First-principles data

We ran MACE-MPA-0 (machine-learned potential) on Ir₃Pt [#221] and found that its modulus of rigidity (Hill average) is 172.5 GPa, its E_Hill is 449.0 GPa, its elastic stiffness constant C11 is 565.5 GPa, its elastic stiffness constant C12 is 282.0 GPa, its elastic stiffness constant C44 is 196.8 GPa and its Poisson's ratio νH in the Hill approximation is 0.301.

We ran DFT (PBEsol) on Li2ZrWO6 [R3] and found that its hole conductivity effective mass (directional harmonic mean) is 2.314 m_e.

We ran DFT (PBE) on ScGa₂AlO₆ [#146] and found that its computed minimum direct band gap is 3.618 eV.

We ran DFT (r2SCAN) on a nanosheet of MoReS₄ (+2.4% biaxial strain in its plane) and found that its electronic density of states near the Fermi level (within about 0.2 eV) is 0.514 states/eV per atom.

When cubic calcium titanium trioxide (at 3 GPa) is calculated with LAK, the mean atomic volume is 11.5 Å3/atom. Experiment gives CaTiO3 (Pnma) at ambient pressure a volume of 11.18 Å³/atom (diffraction).

When Ga₆P₂As₃Sb [#156] (on the lattice of In6P2As3Sb) is calculated with DFT (r2SCAN), the electronic density of states near the Fermi level (within about 0.4 eV) is 0.336 states/eV per atom.

When YAlN₂ [#141] is calculated with PET-OMat-S+D3(BJ) (machine-learned potential) (remark: without LO-TO splitting), the ω_max(Γ) is 643 cm⁻¹.

We ran DFT (r2SCAN) on C15 Laves phase BaPd2 [Fd-3m] (+2.4% biaxial strain in the (001) plane) and found that its strain energy Es is 5.752 meV per atom and its half-trace of the in-plane stress tensor (compression negative) is 1.847 GPa.

When ordered Ga₀.₅Al₀.₅P [#156] is calculated with GFN1-xTB (tight binding) (remark: without LO-TO splitting), the ω_max(Γ) is 370 cm⁻¹.

When CdHgZn2S4 [P1] (Cm order with 54% unlike pairs) is calculated with DFT (PBEsol), the lattice parameter a is 3.937 Å, the cell parameter along the b axis is 6.908 Å, the unit cell dimension c is 6.843 Å, the theoretical density is 5.404 g/cm^3 and the mean distance to the closest neighbouring atom is 2.373 Å.

We ran DFT (PBE) on ordered In₁.₅Ga₀.₅S₃ [#146] (-0.75% uniaxial strain along [11-20]) and found that its average lateral strain is 0.273 %.

When rutile tin(IV) oxide (-1% biaxial strain in the (001) plane) is calculated with MACE-MPA-0 (machine-learned potential), the mean atomic volume is 12.4 Å3/atom. Experimentally, unstrained SnO2 (P42/mnm) has a volume of 11.92 Å³/atom (diffraction).

We ran PBE+D3(BJ) on InP (indium monophosphide) and found that its computed bandgap is 0.55 eV. In experiments on it, the band gap is 1.35 eV (cubic (-43m)).

We ran DFT (PBEsol) on LaMnSi [P4/nmm] (spins alternating (110) planes) and found that its theoretical density is 6.226 g/cm^3 and its mean distance to the closest neighbouring atom is 2.600 Å.

We ran DFT-LDA on CoPd₂NiGe₄ [#6] (at 3 GPa) and found that its mean atomic volume is 13.8 Å3/atom.

When ordered Sn₀.₂₅Si₀.₇₅ [#160] (+0.5% uniaxial strain along [11-20]) is calculated with GFN1-xTB (tight binding), the mean atomic volume is 24.2 Å3/atom.

When TiO₂ (titanium(IV) oxide) [#227] is calculated with DFT (PBEsol), the computed minimum direct band gap is 3.324 eV. Measurements on TiO2 (anatase, I41/amd) find a smallest direct gap of 3.98 eV (experiment quoted from earlier work).

When ordered ZnSe₀.₅Te₀.₅ [#156] (+3% shear strain between [1-100] and [0001]) is calculated with Stillinger-Weber (force field), the lowest zone-center optical phonon frequency (negative if imaginary) is 75.95 cm⁻¹.

We ran DFT (PBE) on Hf₂TaS₅Se [#8] and found that its computed bandgap is 0.00 eV.

We ran LAK on BaPbZr₂O₆ [#123] (-1% biaxial strain in the (001) plane) (remark: doubtful) and found that its hole conductivity effective mass (directional harmonic mean) is 1.553 m_e.

When ZrVPd2Si4 [P4/mmm] is calculated with DFT (PBEsol), the theoretical density is 6.821 g/cm^3, the mean distance to the closest neighbouring atom is 2.601 Å, the lattice parameter a is 4.152 Å, the unit cell dimension c is 6.599 Å and the ⟨dNN⟩ (V site, 7-fold coordination) is 2.546 Å.

When AlGa₃AsP₃ [#160] is calculated with DFT (PBE), the hole conductivity effective mass (directional harmonic mean) is 0.203 m_e.

We ran DFT (r2SCAN) on Co₂Ni₂SiGe₃ [#6] (-3% uniaxial strain along [010], other dimensions held) and found that its electronic density of states near the Fermi level (within about 0.2 eV) is 0.338 states/eV per atom.

When Ga₄Sb₃N [#215] is calculated with LAK, the electronic density of states near the Fermi level (within about 0.2 eV) is 0.365 states/eV per atom.